Within MACE-MPA-0 (machine-learned potential), Ag5Si (P-62m, #189) is found to have a V/N of 17 Å³ per atom.

Within MACE-MPA-0 (machine-learned potential), Mn2CoZn (F-43m, #216) (remark: not the ground state) is found to have a V/N of 12 Å³ per atom.

Within r2SCAN, AgInTe2 (Pna21) is found to have a V/N of 34 Å³ per atom. When AgInTe2 (I-42d) is measured, the volume is 33.02 Å³/atom (diffraction).

Within MACE-MPA-0 (machine-learned potential), La3Pd2Ge4 (C2/m) (+0.5% uniaxial strain along [010]) is found to have a V/N of 24 Å³ per atom.

Within PBEsol, Co2PtNi (Pmma, #51) (at 4 GPa) is found to have a V/N of 11 Å³ per atom.

HgGa4As4S (R3m) (+2.4% biaxial strain in the (10-10) plane) was studied in HSE06, where its V/N equals 24 Å³ per atom.

Within HSE06+D3(BJ), HfNAt (Pmmn, #59) is found to have a V/N of 23 Å³ per atom.

monoclinic WO3 (P2_1/c, #14) was studied in SevenNet-l3i5 (machine-learned potential), where its V/N equals 14 Å³ per atom. In the lab, it shows a volume of 13.24 Å³/atom (diffraction).

AlGeTaO6 (P4_2nm, #102) (under uniaxial strain of +3% in the [001] direction) was studied in r2SCAN, where its V/N equals 10 Å³ per atom.

Within EAM (force field), CoPd2 (Cmcm, #63) is found to have a V/N of 14 Å³ per atom.

ordered Ga0.5Sc0.5BN2 (I-4m2, #119) was studied in optB88-vdW, where its V/N equals 10 Å³ per atom.

Within PBEsol, Fe2Cr3Se8 (R3m, #160) is found to have a V/N of 20 Å³ per atom.

ordered Cd0.4Hg0.2Zn0.4Te (I-4m2, #119) was studied in PBEsol, where its V/N equals 32 Å³ per atom.

Within PET-OMAD-S (machine-learned potential), Cs2TlCl3 (Immm, #71) is found to have a V/N of 38 Å³ per atom.

LiCoN (Pmn2_1, #31) was studied in PBEsol, where its V/N equals 9 Å³ per atom.

Ti3CoS6 (R3, #146) (R3 ordered phase, 45% dissimilar pairs) was studied in PET-OMat-S (machine-learned potential), where its V/N equals 17 Å³ per atom.

ordered Hf0.8Zr0.2Se1.6Te0.4 (P3m1, #156) (at 8 GPa) was studied in r2SCAN+rVV10, where its V/N equals 23 Å³ per atom.

PbSnZn2Se4 (R3m, #160) was studied in r2SCAN, where its V/N equals 23 Å³ per atom.

AgZn5 (P4/mmm, #123) was studied in r2SCAN, where its V/N equals 15 Å³ per atom.

α-Li3N ((0001) biaxial strain, ε = -2.4%) was studied in PBEsol, where its V/N equals 10 Å³ per atom. Experiment gives unstrained Li3N (P6/mmm) a volume of 11.36 Å³/atom (diffraction).

Mg2SnGeP4 (I-4) was studied in AM05, where its V/N equals 24 Å³ per atom.

Within SevenNet-l3i5+D3(BJ) (machine-learned potential), AuAlTiSe4 (I-4, #82) is found to have a V/N of 24 Å³ per atom.

Mn3Si (Pm-3n, #223) (ferromagnetic (111) planes stacked antiferromagnetically) was studied in PBEsol, where its V/N equals 11 Å³ per atom. In the lab, Mn3Si (Fm-3m) shows a volume of 11.71 Å³/atom (diffraction).

Within r2SCAN, TaZr2C (Cmmm, #65) is found to have a V/N of 18 Å³ per atom.

Y4Ti3O12 (R-3, #148) was studied in PBEsol, where its V/N equals 11 Å³ per atom.

Within PET-OMAD-S (machine-learned potential), ordered InSb0.2As0.8 (I4/mmm, #139) (at 0.5 GPa) is found to have a V/N of 23 Å³ per atom.

Within Stillinger-Weber (force field), Cd2ZnS2Te (P3m1, #156) (under uniaxial strain of -0.75% in the [1-100] direction) is found to have a V/N of 26 Å³ per atom.

Heusler FeCo2Ge (Fm-3m, #225) was studied in SevenNet-0 (machine-learned potential), where its V/N equals 12 Å³ per atom.

Hf3TaFe4 (P4/mmm, #123) was studied in WC, where its V/N equals 15 Å³ per atom.

Within rVV10, CSe2 (P4_2/mnm, #136) is found to have a V/N of 29 Å³ per atom.

Within HSE06, Na4C4P3N (Fmm2, #42) (Fmm2-type ordering) is found to have a V/N of 23 Å³ per atom.

Within HSE06, ordered HfSi0.5Ge0.5O4 (Pmma, #51) is found to have a V/N of 10 Å³ per atom.